First-principles data

- (112̄0) La₃P₂S surface (P3̄m1), 6.3 Å film: HSE06 calculated E_g 0.0 eV
- HfS₈SnTi₂ (P3m1), point defect P_S (site 6 of 8), 1 in 24: r²SCAN+D3(BJ) unit-cell edge length a 3.542 Å, c-axis length 23.18 Å, ⟨d⟩ from the doped site to its 3 NNs 2.458 Å, relative change in mean atomic volume -0.943 %
- (010) CoSc₂Si₂ surface (C2/m), 7.8 Å film: MS-B86bl electronic DOS in a window of about ±0.2 eV centered on the Fermi energy 0.827 states/eV per atom
- Co₅Ni₂Rh (Pmmn): r2SCAN net magnetic moment μ 1.4 Bohr magnetons per atom
- (100) CaCl₂Cs₂I₂ surface (I4/mmm), 10.8 Å film: HSE03 CBM depth below vacuum 1.4 eV
- NZnZr₂ (R3̄m), point defect Ti_Zr, 1 in 14: r²SCAN+rVV10 energy of substitution -0.1 eV
- CuC₂NH₂Br, point defect Te_Br in a sheet, 25% Te: MGGAC calculated maximum gap around the Fermi energy 0.988 eV, calculated gap between the highest occupied and lowest unoccupied levels 0.097 eV
- (110) CsRbTe₃ surface (Cmc2₁), 6.8 Å film: r²SCAN+SOC (remark: doubtful: it includes the strain energy of another functional's geometry) specific surface energy 0.2 J m-2
- ZrS2 (C2/m), neutral S-on-Zr antisite (site 2 of 2), 36-atom cell, S-rich: r2SCAN defect formation enthalpy ΔH_f 1.9 eV
- Hg₂PoTe (P4/mmm): PET-MAD-S 1.6 (machine-learned potential) cell volume per atom 29 Å3/atom
- O₈P₂Zn₃ (P1̄): r²SCAN+D3(BJ) cell volume per atom 11 Å3/atom [experimental value: O8P2Zn3 (C2/c): volume = 12.80 Å³/atom (diffraction)]
- Sb₄Se₃Te₃, point defect V_Sb⁰ (site 1 of 4) in a sheet, 20-atom cell: r2SCAN (remark: doubtful) electron work function 4.6 eV
- SSc₄Se₂Sn (Imma): HSE06 calculated E_g 0.0 eV
- CCl₂Lu₂ (C2/m): PBEsol+D3 cell volume per atom 19 Å3/atom
- (010) Ca₂In surface (Pnma), 5.3 Å film: PBEsol electron work function 2.9 eV
- Bi₂CuY (P4/nmm): r2SCAN cell volume per atom 25 Å3/atom
- In3Al2N4As (R3m), (11-20) surface, 5.3 Å film: r2SCAN ⟨d_NN⟩ 1.991 Å, geometric slab thickness excluding atomic radii 4.691 Å, separation of the closest pair of atoms 1.787 Å
- IrNb₂Si₂ (P4/mbm): PET-OMat-S (machine-learned potential) (remark: without LO-TO splitting) highest-frequency Γ mode without LO–TO splitting 467 cm-1
- cristobalite-type germanium oxide (P4₁2₁2), point defect P_O, 1 in 16: AM05 total magnetic moment per cell 1 μ_B, maximum local spin moment 0.386 μ_B
- TiVRhGa (F-43m), (110) surface, 6.5 Å film: PBEsol specific surface energy 2.2 J m-2
- PdAu2In (I-4m2), (100) surface, 10.3 Å film: HSE06 (remark: doubtful: it includes the strain energy of another functional's geometry) specific surface energy 1.1 J m-2
- ZrTi2GeO8 (C222), neutral O vacancy (next to 2 Ti and 1 Zr), 72-atom cell, from the pure elements: r²SCAN+D3(BJ) defect formation enthalpy ΔH_f 5.9 eV
- Au₃V (P6₃/mmc): MACE-MPA-0 (machine-learned potential) (remark: not the ground state) cell volume per atom 17 Å3/atom
- (100) BIr₂Zn₂ surface (P4/mbm), 5.7 Å film: PBEsol calculated E_g 0.0 eV
- Al₄Ni₃Pt (I4/mmm), point defect V_Pt⁰, 32-atom cell, from the pure elements: PBEsol defect formation enthalpy ΔH_f 2.0 eV
- (100) AlFeLa₂O₆ surface (I4/m), 8.1 Å film: r²SCAN+rVV10 (remark: not the ground state) CBM depth below vacuum 4.0 eV
- corundum-type gallia, point defect Au_Ga, 6.25% Au: r²SCAN+D3(BJ)-ATM calculated gap between the highest occupied and lowest unoccupied levels 1.222 eV
- In2GaAlTe4 (I-42m), (100) surface, 8.3 Å film: N12 (remark: doubtful: it includes the strain energy of another functional's geometry) specific surface energy 0.1 J m-2
- RbNaMg2P2 (P4mm): PBEsol (remark: doubtful) mean clamped-ion dielectric constant 6.679, mean long-wavelength refractive index 2.584
- HfN₄TaZr₂ (P6̄m2), point defect Hf_Ta⁰, 32-atom cell, from the pure elements: PBEsol defect formation enthalpy ΔH_f -1.3 eV
- (100) BaMg₂O₃ surface (Immm), 3.5 Å film: LDA (remark: doubtful: it includes the strain energy of another functional's geometry) specific surface energy 1.3 J m-2
- (101̄0) GeHfNi surface (P6₃mc), 7.0 Å film: BEEF-vdW electronic DOS in a window of about ±0.2 eV centered on the Fermi energy 0.733 states/eV per atom